formula; symmetry; case; measured; method; remark; result
SrGeCl6; Fm-3m; -; -; DFT (r2SCAN); -; formation energy -1.5 eV/atom
Ne; Im-3m; -; -; rVV10; doubtful: two programs disagree under rVV10; mean atomic volume 18 A^3/atom
MnNiV2O7; C2; -1.5% uniaxial strain along [001]; -; DFT-PBEsol; not the ground state; net magnetic moment μ 0.6 μ_B/atom
NaBeAs; P63/mmc; under biaxial strain of -2% in the (10-10) plane; -; HSE12s; -; calculated minimum direct energy gap 2.262 eV
K5HF4; R-3m; -; -; DFT-PBEsol; -; calculated energy band gap 3.3 eV
Lu4AlSiNO8; P21/c; -; -; DFT-PBEsol; without LO-TO splitting; ω_max(Γ) 1029 cm^-1
Fe5Si; P-3m1; -; -; r2SCAN+rVV10; -; net magnetic moment μ 2.1 μ_B/atom
Ti5Si; Cmmm; -; -; MACE-MPA-0 (machine-learned potential); -; "Hill-averaged shear modulus GH 28.03 GPa; Hill Young's modulus EH 78.21 GPa; Poisson's ratio νH in the Hill approximation 0.395; vL (polycrystal) 5.928 km s⁻¹; transverse sound velocity vt of the polycrystalline aggregate 2.469 km s⁻¹; elastic Debye temperature θD 329.3 K"
Ir2Rh4Al3Cd3; Pmmm; -; -; PET-OMat-S (machine-learned potential); -; B0 163 GPa
monoclinic Ba2BiTaO6; -; under biaxial strain of -3% in the (010) plane; -; hybrid DFT (HSE06); doubtful; electron effective mass m* 0.51 mₑ
BaCaSnBiO6; F-43m; -; -; DFT-PBEsol; -; mean atomic volume 15 A^3/atom
MgCd4O5; I4/m; under uniaxial strain of +1% in the [100] direction; -; MACE-MPA-0 (machine-learned potential); -; "strain energy Es 0.451 meV atom⁻¹; σ_uniaxial (tensile > 0) 1.105 GPa"
V4TaIr5; P4/mmm; -; -; MACE-MPA-0 (machine-learned potential); -; lowest zone-center optical phonon frequency (negative if imaginary) 42.34 cm^-1
carbon dioxide-III; -; -; CO2 (Pa-3): volume = 14.82 Å³/atom (150 K, diffraction); r2SCAN+D3(BJ); doubtful: two programs disagree under rVV10; mean atomic volume 14 A^3/atom
Sr3CdO4; Pm-3m; -; -; TM; -; formation energy -2.4 eV/atom
Ba2MgMoO6; Fm-3m; -; -; DFT-PBEsol; doubtful: two programs disagree under PBEsol; direction-averaged hole mass mh (harmonic mean) 1.601 mₑ